When a zinc-for-aluminum substitution in cubic Li₂AgAl [F-43m, cubic] (1 in 8) is calculated with PW91, the DOS within ~0.4 eV of E_F is 0.337 states/eV per atom.

We ran PBEsol+D3(BJ) on a neutral zinc vacancy defect in trigonal Mg₂ZnO₃ [P-3m1, trigonal] (24-atom cell) and found that its net spin magnetization integrated over the cell is 2 Bohr magnetons and its largest local spin magnetic moment μ_spin is 0.246 Bohr magnetons.

When beta-Pt₂Si is calculated with r2SCAN, the average volume per atom is 14.6 A^3/atom. Experimentally, Pt2Si (I4/mmm) has a volume of 15.49 Å³/atom (diffraction).

We ran AM05 on a neutral Sn-on-Ge antisite (site 2 of 5) in Ge5SnN8 [Pm] (28-atom cell, from the pure elements) (remark: doubtful: it includes the strain energy of another functional's geometry) and found that its formation energy E_f is 1.39 eV.

We ran WC on a neutral gallium vacancy defect (site 1 of 3) in orthorhombic Ga₅BAs₆ [Pmm2, orthorhombic] (24-atom cell, from the pure elements) (remark: doubtful: it includes the strain energy of another functional's geometry) and found that its formation energy E_f is 2.68 eV.

When the (010) surface of Al4P3As [Cm] (5.9 Å film) is calculated with r2SCAN, the VBM depth below vacuum is 5.70 eV.

We ran PBEsol on a two-dimensional crystal of Nb₄Se₅S₃ and found that its average nearest-neighbor distance is 2.502 Å, its thickness d from the bottommost to the topmost atom is 3.471 Å, its cell length a is 6.760 Å, its b lattice parameter is 11.68 Å, its average distance between S and its 3 nearest neighbours is 2.443 Å and its average distance between Se and its 3 nearest neighbours is 2.596 Å.

When tetragonal Pd₃Ag (100) [I4/mmm, tetragonal] (3.9 Å film) is calculated with EAM (force field), the surface energy σ is 1.45 J/m².

When Al4Sb3As [P-43m] is calculated with r2SCAN, the reciprocal of the direction-averaged inverse hole effective mass is 0.207 m0, the modulus of rigidity (Hill average) is 34.90 GPa, the Hill-averaged Young's modulus is 87.66 GPa, the highest phonon frequency at q = 0 for the cell used in the calculation is 358.0 1/cm and the formation energy referenced to the F-43m phases of AlSb and AlAs is 27.52 meV atom⁻¹.

When a two-dimensional crystal of WMoTeS₃ is calculated with PBEsol (remark: doubtful), the E_vac − E_CBM is 4.72 eV.

When barringerite (Fe₂P) is calculated with PBE, the DOS within ~0.4 eV of E_F is 0.938 states/eV per atom, the spin polarization near the Fermi level is -52.07 % and the largest local spin magnetic moment μ_spin is 2.210 Bohr magnetons. Measurements on it find an ordered moment of 0.92 μB (single crystal, for Fe, 77 K, polarized neutron diffraction at liquid-nitrogen temperature).

We ran r2SCAN+D4 on a neutral silver vacancy defect (site 1 of 2) in trigonal LiAg [P3m1, trigonal] (36-atom cell) and found that its DOS within ~0.4 eV of E_F is 0.330 states/eV per atom.

When rhombohedral GaAl₃O₆ [R-3, rhombohedral] is calculated with PBEsol, the cell length a is 4.848 Å, the c lattice constant is 13.91 Å, the volumetric mass density is 4.342 g/cm^3, the average nearest-neighbor distance is 1.866 Å and the minimum distance between any two atoms is 1.842 Å.

We ran LDA on a two-dimensional crystal of monoclinic TaWS₄ [Cm, monoclinic] (2 layers) and found that its DOS within ~0.2 eV of E_F is 0.390 states/eV per atom.

When a neutral tellurium antisite on the bismuth site in a sheet of GeBi₂Te₄ (under +1% of biaxial strain in its plane, 28-atom cell, from the pure elements) is calculated with PW91 (remark: doubtful: it includes the strain energy of another functional's geometry), the formation energy E_f is 1.44 eV.

We ran PET-OMAD-S (machine-learned potential) on orthorhombic WMo (010) [Cmmm, orthorhombic] (8.9 Å film) and found that its surface energy σ is 3.24 J/m².